Computed values

DFT (PBEsol) run on Hg5Se4Te (space group P3m1), ε = -1.5% along [0001], all other strain components zero finished: strain-induced change in total energy = 1.753 meV atom⁻¹, uniaxial stress σ (positive in tension) = -1.220 GPa
r2SCAN meta-GGA run on Ti5Al4 (space group P63/mcm) finished: formation energy per atom = -0.4 eV per atom
WC run on La4Ru4AlGa (space group C2) (remark: doubtful: it includes the strain energy of another functional's geometry) finished: formation energy per atom = -0.4 eV per atom
r2SCAN meta-GGA run on SrCu2SiS4 (space group P-421m) finished: calculated band gap Eg = 0.0 eV; vs expt.: SrCu2SiS4 (P3121): band gap = 3.04 eV (powder, 295 K, diffuse reflectance)
r2SCAN meta-GGA run on Ca2RuCoSn4 (space group Amm2), +0.5% biaxial strain in the (001) plane finished: lattice constant a = 7.460 Å, unit-cell edge length b = 4.290 Å, unit-cell edge length c = 10.91 Å, mass density = 6.797 g/cm^3, average nearest-neighbour interatomic distance = 2.758 Å, smallest first-neighbour distance of ruthenium = 2.731 Å
TASK run on Pb5HgSe3Te3 (space group P3m1) finished: calculated minimum direct band gap = 1.316 eV
DFT (PBEsol) run on Mg4TeSeS10 (space group P-1) finished: density of electronic states g(E) within roughly 0.4 eV on either side of the Fermi level = 0.241 states/eV per atom
DFT (PBEsol) run on CdMoF6 (space group R-3), same cell size and shape as ZnMoF6 finished: average nearest-neighbour interatomic distance = 1.977 Å, mean distance between the cadmium site and the 6 closest atoms = 2.202 Å
HSE06 hybrid DFT run on Ga5NPAs3 (space group Cm), P = 6 GPa finished: calculated minimum direct band gap = 0.921 eV
rev-vdW-DF2 run on HfV2N3 (space group P21/m) finished: density of electronic states g(E) within roughly 0.4 eV on either side of the Fermi level = 0.499 states/eV per atom
rVV10 run on W2NbS6 (space group P-6m2) finished: formation energy per atom = -1.0 eV per atom
r2SCAN meta-GGA run on Ga3Al3As4Sb2 (space group P3m1) finished: volume per atom = 25 Å^3/atom
PBEsol+D3 run on Ca6SnSiO2 (space group P4/mmm), -1.2% biaxial strain in the (110) plane finished: volume per atom = 20 Å^3/atom
HSE06+D3(BJ) run on Mo3VS8 (space group P-6m2), P = 4.5 GPa finished: total magnetic moment per atom = 0.1 μ_B/atom
rVV10 run on C14H14N4O6 (space group P-1), P = 1.5 GPa finished: lowest optical phonon frequency at Γ (imaginary shown as negative) = 46.80 cm-1
PBEsol+DMFT run on SrCaIrRh3 (space group R3m) finished: largest long-lived d-shell local moment in the paramagnetic state = 0.121 μ_B, maximum equal-time d-shell moment = 1.171 μ_B, QP mass enhancement = 1.161
DFT (PBEsol) run on Al5N3As2 (space group Cm) finished: density of electronic states g(E) within roughly 0.2 eV on either side of the Fermi level = 0.096 states/eV per atom
HSE06 hybrid DFT run on Nb5WCo4 (space group P4/mmm), [001] axis strained uniaxially by +1.5% finished: calculated band gap Eg = 0.0 eV
rev-vdW-DF2 run on HfSnS3Se (space group Cm) finished: formation energy per atom = -1.0 eV per atom
DFT (PBEsol) run on Cs2PdTe2 (space group Immm) finished: orientationally averaged effective hole mass (harmonic average) = 0.625 mₑ
WC run on IrGe (space group F-43m) finished: density of electronic states g(E) within roughly 0.2 eV on either side of the Fermi level = 0.419 states/eV per atom, mean magnitude of the group velocity on the Fermi surface = 7.890 10⁵ m/s
DFT (PBEsol) run on Fe3PtNi4 (space group C2/m) finished: lowest optical phonon frequency at Γ (imaginary shown as negative) = 120.0 cm-1
r2SCAN meta-GGA run on CsNpCuS3 (space group Cmcm) finished: total magnetic moment per atom = 0.5 μ_B/atom
r2SCAN meta-GGA run on PbHgSeTe (space group P2/m) finished: density of electronic states g(E) within roughly 0.2 eV on either side of the Fermi level = 0.227 states/eV per atom